Computed values

1. Cs4FeGa3S8 (space group P1): hybrid DFT (HSE06) calculated band gap with SOC 3.00 eV
2. AlNOZn (space group Pmc21, #26), temperature: 300, carriers: holes, doping: 19: r2SCAN's bands with HSE06's correction to the gap (with spin-orbit coupling) calculated band gap with SOC 2.50 eV
3. chalcopyrite BCuS2, temperature: 600, carriers: holes, doping: 19: r2SCAN's bands with HSE06's correction to the gap (with spin-orbit coupling) calculated band gap with SOC 2.73 eV; vs measured: BCuS2 (I-42d): optical gap = 3.61 eV (at an unstated temperature, by diffuse reflectance, on a powder)
4. Na5CuI4 (space group I4/mmm), temperature: 300, bands: hse06, carriers: holes, doping: 19: derived from HSE06 and from r2SCAN's bands fitted to HSE06's (with spin-orbit coupling) calculated band gap with SOC 1.76 eV
5. O12Pb4Ti3Zr (space group I4mm, #107): r2SCANh calculated band gap with SOC 3.16 eV, mass per unit volume 7.81 g/cm^3, energy above the convex hull of competing phases 19 meV/atom
6. MgGa10O16 (space group R3m): hybrid DFT (HSE06) calculated band gap with SOC 4.11 eV
7. stannite CdCu2SiTe4, temperature: 600, carriers: electrons, doping: 19: r2SCAN's bands with HSE06's correction to the gap (with spin-orbit coupling) calculated band gap with SOC 1.12 eV
8. rock-salt BaO, temperature: 300, carriers: holes, doping: 19: r2SCAN's bands with HSE06's correction to the gap (with spin-orbit coupling) calculated band gap with SOC 3.28 eV; vs measured: band gap = 4.2 eV (single crystal)
9. ZrSnO4 (space group Cmmm), temperature: 300, carriers: electrons, doping: 19: r2SCAN's bands with HSE06's correction to the gap (with spin-orbit coupling) calculated band gap with SOC 3.97 eV
10. CdSnTe4Tl2 (space group I-42m, #121), temperature: 900, carriers: electrons, doping: 19: r2SCAN's bands with HSE06's correction to the gap (with spin-orbit coupling) calculated band gap with SOC 0.69 eV
11. wurtzite-derived orthorhombic N2SnZn (space group Pna21, #33), temperature: 600, carriers: holes, doping: 19: r2SCAN's bands with HSE06's correction to the gap (with spin-orbit coupling) calculated band gap with SOC 1.36 eV
12. Ge8Te7Se (space group R3m): hybrid DFT (HSE06) calculated band gap with SOC 0.53 eV